Calculated properties

[HSE06] SnC₆Si (P3m1, no. 156) (remark: without LO-TO splitting): highest Γ-point phonon frequency = 1222 cm^-1
[PBEsol] ZrTiNb₂N₄ (Pmm2, no. 25) (remark: without LO-TO splitting): highest Γ-point phonon frequency = 688 cm^-1
[r2SCAN] LiBC₄As₄ (P-43m, no. 215) (remark: without LO-TO splitting): highest Γ-point phonon frequency = 1350 cm^-1
[r2SCAN] Cs₂Na₂TiTe₄ (C222, no. 21) (remark: without LO-TO splitting): highest Γ-point phonon frequency = 287 cm^-1
[LDA] BaMgAlSn2 (I-4m2), +2.25% shear strain between [001] and [100] (remark: without LO-TO splitting): highest Γ-point phonon frequency = 249 cm^-1
[PBEsol] MgLa₂GaN (P4/mmm, no. 123) (remark: without LO-TO splitting): highest Γ-point phonon frequency = 456 cm^-1
[PET-OMat-S (machine-learned potential)] VCrB2 (Amm2), at 10 GPa (remark: without LO-TO splitting): highest Γ-point phonon frequency = 858 cm^-1
[HSE06] ZrV₂O₄ (Imma, no. 74) (remark: without LO-TO splitting): highest Γ-point phonon frequency = 685 cm^-1
[PBEsol] BaMg₃O₄ (Cmmm, no. 65) (remark: without LO-TO splitting): highest Γ-point phonon frequency = 573 cm^-1
[B3LYP] Ga4AsPSb2 (I-4), +0.5% uniaxial strain along [100] (remark: without LO-TO splitting): highest Γ-point phonon frequency = 321 cm^-1
[PBEsol] Ag₂CuAsTe₄ (I-4, no. 82), +2% biaxial strain in the (110) plane, other dimensions held (remark: without LO-TO splitting): highest Γ-point phonon frequency = 178 cm^-1
[PBEsol] Rb₄ZnP₂ (R-3m, no. 166) (remark: without LO-TO splitting): highest Γ-point phonon frequency = 409 cm^-1
[PET-OMAD-S (machine-learned potential)] W₂Nb (Cmcm, no. 63), -1.2% biaxial strain in the (100) plane (remark: without LO-TO splitting): highest Γ-point phonon frequency = 254 cm^-1
[PBEsol] strontium dicarbide (C2/m, no. 12) (remark: without LO-TO splitting): highest Γ-point phonon frequency = 1878 cm^-1; vs expt.: SrC2 (I4/mmm): highest zone-centre phonon = 1850 cm⁻¹ (powder)
[PET-MAD-S 1.6+D3(BJ) (machine-learned potential)] PbZn₃Se₄ (R3m, no. 160) (remark: without LO-TO splitting): highest Γ-point phonon frequency = 220 cm^-1
[r2SCAN+D3(BJ)] Sr2TlIO6 (R3) (remark: without LO-TO splitting): highest Γ-point phonon frequency = 676 cm^-1
[sX-LDA] aluminum monosulfide (P6₃/mmc, no. 194), on the lattice of GaS (remark: without LO-TO splitting): highest Γ-point phonon frequency = 506 cm^-1
[PET-OMat-S (machine-learned potential)] Ba₃AsBr₃ (Pm-3m, no. 221) (remark: without LO-TO splitting): highest Γ-point phonon frequency = 107 cm^-1
[PET-OMAD-S (machine-learned potential)] In6PAs5 (C222) (remark: without LO-TO splitting): highest Γ-point phonon frequency = 302 cm^-1
[PBEsol] CaPtH₂ (R-3m, no. 166) (remark: without LO-TO splitting): highest Γ-point phonon frequency = 2087 cm^-1
[vdW-DF3-opt1] LaNbO4 (F-43m) (remark: without LO-TO splitting): highest Γ-point phonon frequency = 919 cm^-1; vs expt.: LaNbO4 (C2/c): highest zone-centre phonon = 803 cm⁻¹ (at room temperature, by Raman spectroscopy, on a polycrystal)
[r2SCAN] Cs₂MoOCl₅ (I4mm, no. 107) (remark: without LO-TO splitting): highest Γ-point phonon frequency = 973 cm^-1
[PBEsol] InAl2BSb4 (P3m1) (remark: without LO-TO splitting): highest Γ-point phonon frequency = 521 cm^-1
[PBEsol] SrCaAgAs (F-43m, no. 216) (remark: without LO-TO splitting): highest Γ-point phonon frequency = 158 cm^-1
[MACE-MPA-0 (machine-learned potential)] LuTaSe₄ (P2/c, no. 13) (remark: without LO-TO splitting): highest Γ-point phonon frequency = 210 cm^-1
[BEEF-vdW] nitrogen (P6₃/mmc, no. 194), +4.5% uniaxial strain along [11-20] (remark: without LO-TO splitting): highest Γ-point phonon frequency = 2429 cm^-1; vs expt.: unstrained N2 (Pa-3): highest zone-centre phonon = 2328 cm⁻¹ (Raman)
[HISS] FeCoNi₂ (P4/mmm, no. 123) (remark: doubtful: it relaxed to a cell whose proportions differ from the given one's by over 8%; without LO-TO splitting): highest Γ-point phonon frequency = 301 cm^-1
[HSE06+D3(BJ)] WVS₃Te (P3m1, no. 156) (remark: without LO-TO splitting): highest Γ-point phonon frequency = 460 cm^-1
[PBEsol] Nb₂PtAl₃ (Cmmm, no. 65), +1% biaxial strain in the (001) plane (remark: without LO-TO splitting): highest Γ-point phonon frequency = 340 cm^-1
[r2SCAN+D3(BJ)] AgAuS₂ (C2/m, no. 12), +2% uniaxial strain along [100] (remark: without LO-TO splitting): highest Γ-point phonon frequency = 329 cm^-1
[SevenNet-0 (machine-learned potential)] Pd3Cu5 (Cmmm), +2.4% uniaxial strain along [001], other dimensions held (remark: without LO-TO splitting): highest Γ-point phonon frequency = 207 cm^-1
[rVV10] N₂S₃O₂ (C2/c, no. 15), at 8 GPa (remark: without LO-TO splitting): highest Γ-point phonon frequency = 1121 cm^-1